HSE run on BaLaNiAsO6 in Cm finished: calculated band gap = 3.57 eV
SG4 run on ordered Y2Se0.5Te2.5 in C2/m, -2.4% biaxial strain parallel to (010) finished: DOS within ~0.2 eV of EF = 0.157 states/eV per atom
r2SCANh run on Sr3SiO in Imma, +0.5% biaxial strain in the (100) plane finished: calculated smallest direct gap = 0.760 eV; vs expt.: unstrained Sr3SiO (Pnma): band gap 0.84 eV (powder, diffuse reflectance)
HISS run on Zr2CoPtCu2In2 in P-4m2 finished: magnetic moment = 0.22 μB/atom
r²SCAN run on Pt2Si3 in P63/mmc, +1% [11-20] uniaxial strain, lateral dimensions fixed finished: DOS within ~0.2 eV of EF = 0.257 states/eV per atom, E(ε) − E(0) = 1.177 meV per atom, stress along the uniaxial loading direction (positive for tension) = 2.349 GPa
SevenNet-l3i5+D3(BJ) (machine-learned potential) run on ordered Mg0.2Cd0.4Zn0.4O in Cm finished: V/N = 13.7 A^3/atom
HSE run on germanium selenide in P63/mmc, under 1 GPa finished: DOS within ~0.2 eV of EF = 0.113 states/eV per atom
vdW-DF2 run on ScGeBiTe4, sheet, +1.5% biaxial strain in its plane finished: hole eff. mass (directional harmonic avg.) = 0.651 m_e, E(ε) − E(0) = 2.988 meV per atom, average in-plane stress σ2D (+ tensile, − compressive) = 1.326 N/m
HSE06+D3(BJ) run on In2Ga4SeS5 in Cm, under +3.6% shear between [010] and [100] finished: calculated smallest direct gap = 1.970 eV
SevenNet-l3i5 (machine-learned potential) run on CoPdAu2Sn4 in C2/m, -0.8% biaxial strain parallel to (100) finished: E(ε) − E(0) = 1.101 meV per atom, ⟨σ∥⟩ (tension positive) = -1.028 GPa
TM run on Rb3ErV2O8 in P-3m1, (11-20)-plane biaxial strain: +2.4%, cell clamped out of plane (remark: not the ground state) finished: magnetic moment = 0.21 μB/atom
rSCAN run on Mg5NiIn in P4/mmm finished: V/N = 20.2 A^3/atom
HISS run on Ba2Au4InSi3 in P-4m2 finished: calculated band gap = 0.00 eV
GGA-PBEsol run on strontium orthovanadate in R-3m, +1.5% [1-100] uniaxial strain, lateral dimensions fixed (remark: doubtful) finished: hole eff. mass (directional harmonic avg.) = 2.083 m_e
HSE12s+SOC run on IrNiCu2 in C2/m, -2% biaxial strain parallel to (100) finished: calculated band gap = 0.00 eV
DFT-LDA run on C8H7BrS2 in P-1 (remark: doubtful: it includes the strain energy of another functional's geometry) finished: enthalpy of formation = 0.00 eV atom⁻¹
HSE run on AuScO2 in R-3m finished: density = 8.227 g/cc, mean nearest-neighbor separation = 2.058 Å, unit cell dimension a = 3.248 Å, lattice parameter c = 18.16 Å, mean Au-site bond distance (CN = 2) = 2.038 Å
r²SCAN run on Pd2NiSn in P4/nmm finished: V/N = 14.9 A^3/atom
PET-MAD-S 1.6 (machine-learned potential) run on Cu4PbSiS4Se2 in Cm finished: enthalpy of formation = -0.40 eV atom⁻¹
GGA-PBEsol run on ordered Hg0.2Mg0.8S0.4Te0.6 in R3m finished: V/N = 29.0 A^3/atom
WC run on H8As2ClF in F-43m (remark: doubtful) finished: hole eff. mass (directional harmonic avg.) = 0.979 m_e
vdW-DF2 run on FeSi in P21/c, +0.8% uniaxial strain along [100] (remark: doubtful: the cell may not be fully relaxed) finished: V/N = 11.8 A^3/atom
GGA-PBEsol run on IrCu7 in P4/mmm finished: V/N = 11.8 A^3/atom
PBE0-1/3 run on ordered Sn0.25Ge0.5Si0.25O2 in P-4 finished: calculated band gap = 6.68 eV
rigid-ion Morse (force field) run on MgZn2O3 in P-3m1, +1.6% biaxial strain parallel to (0001) finished: E(ε) − E(0) = 5.333 meV per atom, ⟨σ∥⟩ (tension positive) = 5.648 GPa
r²SCAN run on ordered InAs0.875Sb0.125 in P-4m2, +3.6% biaxial strain parallel to (001) finished: strain along the (001) plane normal = -4.148 %
HSE run on Co3Ir2Si5 in C2/m finished: DOS within ~0.2 eV of EF = 0.308 states/eV per atom
optB88-vdW run on Ba2AgAu4Sb3 in P-4m2, under uniaxial strain of +0.75% in the [110] direction finished: DOS within ~0.2 eV of EF = 0.287 states/eV per atom
DFT-LDA run on Fe3Al2Sn in P-3m1 finished: V/N = 12.1 A^3/atom
SevenNet-l3i5+D3(BJ) (machine-learned potential) run on MgGeN2 in Cm finished: V/N = 11.8 A^3/atom
PET-OMat-S (machine-learned potential) run on BaSrPb in P4/nmm finished: wavenumber of the lowest-lying optical phonon at the Brillouin zone centre (negative if imaginary) = 35.40 cm-1
HSE run on BaCdSb2 in P4/nmm (remark: doubtful: it includes the strain energy of another functional's geometry) finished: enthalpy of formation = -0.72 eV atom⁻¹